Hf3CN2 [P-3m1, No. 164]
functional: LDA
density of states within about 0.2 eV of the Fermi energy: 0.264 states/eV per atom

Rb2TeBrF6 [Fm-3m, No. 225]
functional: MS2
density of states within about 0.2 eV of the Fermi energy: 0.388 states/eV per atom

NbTaCN [Pmm2, No. 25], -1.2% isotropic strain within the (010) plane
functional: PBE
density of states within about 0.2 eV of the Fermi energy: 0.540 states/eV per atom
average vF: 3.719 10⁵ m/s
energy relative to the unstrained structure: 7.423 meV per atom
average of the two in-plane principal stresses (tension taken as positive): -8.687 GPa

zinc germanium arsenide [R3m, No. 160], shear strain of +1.8% between the [1-100] and [0001] directions
functional: r2SCAN
remark: doubtful: the k-mesh, or the interpolation on it, may be too coarse
density of states within about 0.2 eV of the Fermi energy: 0.126 states/eV per atom

rutile iridium oxide, +2% strain along [001], no Poisson relaxation
functional: SCAN
density of states within about 0.2 eV of the Fermi energy: 0.482 states/eV per atom
energy relative to the unstrained structure: 8.514 meV per atom
stress along the uniaxial loading direction (positive for tension): 13.26 GPa

SnSeTe, 2D form, in-plane εxx = εyy = +2.4%
functional: PW91
density of states within about 0.2 eV of the Fermi energy: 0.298 states/eV per atom
average in-plane stress σ2D (+ tensile, − compressive): 1.212 N/m

zirconium monosulfide [P4/nmm, No. 129], -2.25% biaxial strain in (001), no Poisson relaxation
functional: PBEsol
density of states within about 0.2 eV of the Fermi energy: 0.630 states/eV per atom

CrWSi4 [Cmmm, No. 65]
functional: BLYP
density of states within about 0.2 eV of the Fermi energy: 0.093 states/eV per atom

MnFe3 [Pm-3m, No. 221]
functional: BLYP
remark: doubtful
density of states within about 0.2 eV of the Fermi energy: 1.561 states/eV per atom
average vF: 3.054 10⁵ m/s

AlRu2Nb [P4/mmm, No. 123], under uniaxial strain of +1.2% in the [100] direction
functional: PBE
density of states within about 0.2 eV of the Fermi energy: 0.313 states/eV per atom
energy relative to the unstrained structure: 1.778 meV per atom
stress along the uniaxial loading direction (positive for tension): 3.402 GPa

Zn2Sb [P4/nmm, No. 129]
functional: PBEsol
density of states within about 0.2 eV of the Fermi energy: 0.447 states/eV per atom

AuPtTi2 [P4/mmm, No. 123]
functional: PBEsol
density of states within about 0.2 eV of the Fermi energy: 1.233 states/eV per atom

ditantalum silicide [I4/mcm, No. 140]
functional: revTPSS
density of states within about 0.2 eV of the Fermi energy: 0.536 states/eV per atom

NiCoFe4 [Pm, No. 6]
functional: PBE
density of states within about 0.2 eV of the Fermi energy: 0.884 states/eV per atom
DOS spin polarization near EF: -41.20 %
maximum site-projected spin moment: 2.547 μB

PbSiGe2 [P3m1, No. 156]
functional: rev-vdW-DF2
density of states within about 0.2 eV of the Fermi energy: 0.140 states/eV per atom

FeMn2AuO4 [Pmmm, No. 47]
functional: PBE
density of states within about 0.2 eV of the Fermi energy: 0.750 states/eV per atom
DOS spin polarization near EF: -45.32 %
maximum site-projected spin moment: 4.097 μB

MgAg5Cd4 [P4/mmm]
functional: PBEsol
density of states within about 0.2 eV of the Fermi energy: 0.248 states/eV per atom

face-centered cubic lead
functional: r2SCAN+rVV10
density of states within about 0.2 eV of the Fermi energy: 0.477 states/eV per atom
average vF: 14.79 10⁵ m/s
direction-averaged Drude plasma frequency: 9.578 eV
direction-averaged ρλ: 8.097 10⁻¹⁶ Ω m²
lab value: plasma energy 7.36 eV (Drude fit by eye to infrared optical constants)

NiCu2 [I4/mmm]
functional: LAK
remark: doubtful
density of states within about 0.2 eV of the Fermi energy: 0.551 states/eV per atom

VZn2Al [P4/mmm], -3% biaxial strain in the (100) plane, other dimensions held
functional: LDA
density of states within about 0.2 eV of the Fermi energy: 0.296 states/eV per atom
average vF: 4.787 10⁵ m/s
energy relative to the unstrained structure: 27.57 meV per atom
average of the two in-plane principal stresses (tension taken as positive): -12.19 GPa

AlB2-type molybdenum diboride, -1% isotropic strain within the (0001) plane
functional: r2SCAN
density of states within about 0.2 eV of the Fermi energy: 0.475 states/eV per atom
average vF: 6.724 10⁵ m/s
energy relative to the unstrained structure: 2.883 meV per atom
average of the two in-plane principal stresses (tension taken as positive): -5.306 GPa

ReTaS4 [P-6m2, No. 187]
functional: r2SCAN
density of states within about 0.2 eV of the Fermi energy: 0.537 states/eV per atom
DOS spin polarization near EF: 20.12 %
maximum site-projected spin moment: 0.511 μB

Sn2SiC [Pmm2, No. 25], lattice fixed to that of Ge2SiC
functional: PBE
density of states within about 0.2 eV of the Fermi energy: 0.223 states/eV per atom
average vF: 9.133 10⁵ m/s

iron(II) oxide [Fm-3m, No. 225], -0.5% isotropic strain within the (001) plane
functional: PBEsol
density of states within about 0.2 eV of the Fermi energy: 0.656 states/eV per atom
average vF: 3.144 10⁵ m/s
DOS spin polarization near EF: -90.65 %
maximum site-projected spin moment: 3.602 μB
energy relative to the unstrained structure: 0.547 meV per atom
average of the two in-plane principal stresses (tension taken as positive): -1.617 GPa
lab value: FeO (Fm-3m): ordered moment 4.03 μB (for Fe, for the composition Fe₀.₉₉O, at 8 K, by neutron diffraction, on a powder)